Simulation summary

RuO(SO4) [C2/c] / r2SCAN (remark: without LO-TO splitting) / top optical phonon: 1139 cm⁻¹
FeGaIrO6 [P-31c] / r²SCAN+U (remark: without LO-TO splitting) / top optical phonon: 725 cm⁻¹
BaBS3 [P1] / r²SCAN+rVV10 (remark: without LO-TO splitting) / top optical phonon: 951 cm⁻¹
Ag2Cr2SnS6 [C2/m] / r2SCAN (remark: without LO-TO splitting) / top optical phonon: 398 cm⁻¹
SrLaAlS4 [P2_1/m] / r2SCAN (remark: has imaginary modes; without LO-TO splitting) / top optical phonon: 492 cm⁻¹
Sr3PbF8 [I4/mmm] / r2SCAN (remark: without LO-TO splitting) / top optical phonon: 350 cm⁻¹
BaSc2(SeO3)4 [P-1] / r2SCAN (remark: without LO-TO splitting) / top optical phonon: 882 cm⁻¹
CuP2O6 [C2/c] / r2SCAN (remark: has imaginary modes; without LO-TO splitting) / top optical phonon: 1254 cm⁻¹
YIrO4 [P2_1/c] / r2SCAN (remark: has imaginary modes; without LO-TO splitting) / top optical phonon: 720 cm⁻¹
CaZn3O4 [Amm2] / r2SCAN (remark: has imaginary modes; without LO-TO splitting) / top optical phonon: 577 cm⁻¹
ScWN3 [R3c] / r2SCAN (remark: without LO-TO splitting) / top optical phonon: 961 cm⁻¹
MnGa2Se4 [I-42m] / r2SCAN (remark: without LO-TO splitting) / top optical phonon: 270 cm⁻¹ [experiment: MnGa2Se4 (I-4): highest zone-centre phonon 255.3 cm⁻¹ (single crystal, 295 K, polarised Raman)]
Pr(HF)(BF4)2F [P2_1/m] / r2SCAN (remark: has imaginary modes; without LO-TO splitting) / top optical phonon: 3289 cm⁻¹
AgZn3(CO3)4 [C2] / r2SCAN (remark: without LO-TO splitting) / top optical phonon: 1508 cm⁻¹
Ba2ScAlSe5 [Cmc21] / r²SCAN+rVV10 (remark: without LO-TO splitting) / top optical phonon: 415 cm⁻¹
LaCuF6 [R-3] / r2SCAN (remark: without LO-TO splitting) / top optical phonon: 545 cm⁻¹
ordered Mg0.5Cd0.5SiP2 [I-4] / r2SCAN (remark: without LO-TO splitting) / top optical phonon: 479 cm⁻¹
dipalladium silicide [Pnma] / r2SCAN (remark: without LO-TO splitting) / top optical phonon: 418 cm⁻¹
SrHf4(AsO4)6 [R-3] / r2SCAN (remark: without LO-TO splitting) / top optical phonon: 1008 cm⁻¹
silicon(IV) oxide [R-3] / r2SCAN (remark: without LO-TO splitting) / top optical phonon: 1208 cm⁻¹ [experiment: SiO2 (rutile (stishovite), P42/mnm): highest zone-centre phonon 967 cm⁻¹ (Raman scattering)]
CsCrV2O7 [P2/c] / r²SCAN+U (remark: without LO-TO splitting) / top optical phonon: 1035 cm⁻¹
KMoO2(PO4) [Fddd] / r2SCAN (remark: without LO-TO splitting) / top optical phonon: 1164 cm⁻¹
ScTaSbO6 [P42nm] / r2SCAN (remark: has imaginary modes; without LO-TO splitting) / top optical phonon: 766 cm⁻¹
Ga2SnF8 [P-3m1] / r2SCAN (remark: has imaginary modes; without LO-TO splitting) / top optical phonon: 595 cm⁻¹
Mg5MnSe6 [C2/m] / r2SCAN (remark: without LO-TO splitting) / top optical phonon: 314 cm⁻¹
ordered CuIn0.5Ga0.5S2 [I-42m] / r2SCAN (remark: without LO-TO splitting) / top optical phonon: 361 cm⁻¹
Y3CoO6 [Cmc21] / r²SCAN+U (remark: without LO-TO splitting) / top optical phonon: 650 cm⁻¹
AgBSe2 [C2/m] / r²SCAN+rVV10 (remark: without LO-TO splitting) / top optical phonon: 858 cm⁻¹
AuAlS2 [P6_3/mmc] / r2SCAN (remark: without LO-TO splitting) / top optical phonon: 504 cm⁻¹
SrV3(BO3)4 [P1] / PBEsol+U (remark: without LO-TO splitting) / top optical phonon: 1322 cm⁻¹
Na2MgGeO4 [Pc] / r2SCAN (remark: without LO-TO splitting) / top optical phonon: 788 cm⁻¹
GeVF4 [Pmn2_1] / r²SCAN+U (remark: has imaginary modes; without LO-TO splitting) / top optical phonon: 500 cm⁻¹